DFT results

We ran HSE06 on KLaS2 (space group R-3m) and found that its calculated min. direct gap is 3.825 eV. We ran LDA on Cd₄MgTe₅ (space group No. 119) and found that its E_form is -0.44 eV/atom. When Cd₃Mg₂S₄Se (space group No. 160) (-1.5% biaxial strain in the (10-10) plane) is calculated with r2SCAN, the volume per atom is 24.6 Å^3/atom. When Al₂GaZr (space group No. 123) is calculated with PBEsol (remark: without LO-TO splitting), the maximum zone-center phonon frequency (no LO-TO splitting) is 317 cm⁻¹. We ran LDA on GaSb (space group Fm-3m) and found that its E_form is 0.01 eV/atom. Measurements on GaSb (F-43m) find a formation enthalpy of -41.8 kJ/mol (298 K). We ran HSE06 on 2H beta-CCuNS (+1% biaxial strain in the (10-10) plane, other dimensions held) and found that its calculated band gap E_g is 3.29 eV. Experimentally, unstrained CCuNS (P63mc) has a band gap of 3.6 eV. We ran DD-RSH-CAM on Mg₄N₆NbTa (space group No. 8) (at 5 GPa) and found that its calculated band gap E_g is 3.28 eV. We ran GW (G₀W₀@r²SCAN) on Al₂As₃In₂P (space group No. 25) and found that its calculated band gap E_g is 1.79 eV. We ran HSE06+D3 on Bi₄Br₂ClIS₄ (space group No. 42) and found that its volume per atom is 32.6 Å^3/atom. We ran SG4 on Cd₂Mg₂Se₃Te (space group No. 6) and found that its transverse acoustic velocity v_T in polycrystalline form is 1.682 km/s and its θ_D from elastic constants is 184.6 K. We ran PET-OMat-S (machine-learned potential) on Ca₂LaS₃ (space group No. 164) and found that its volume per atom is 24.0 Å^3/atom. We ran r2SCAN on AgMgPdZn (space group No. 216) and found that its E_form is -0.39 eV/atom. We ran PBEsol on CNbTi₂ (space group No. 12) and found that its wavenumber of the lowest-lying optical phonon at the Brillouin zone centre (negative if imaginary) is 62.66 cm⁻¹, its EPC constant λ is 0.548 and its mean free path l_e of conduction electrons at 300 K is 3.432 nm. We ran r²SCAN+rVV10 on Al₃Co₄In₃Mn₂ (space group No. 139) and found that its E_form is -0.09 eV/atom. When black P (space group Cmce) (+4.5% shear strain between [100] and [001]) is calculated with optPBE-vdW, the wavenumber of the lowest-lying optical phonon at the Brillouin zone centre (negative if imaginary) is 131.9 cm⁻¹. We ran r2SCAN on Al₃As₄GaIn₂P₂ (space group No. 8) (at 2 GPa) and found that its wavenumber of the lowest-lying optical phonon at the Brillouin zone centre (negative if imaginary) is 38.86 cm⁻¹.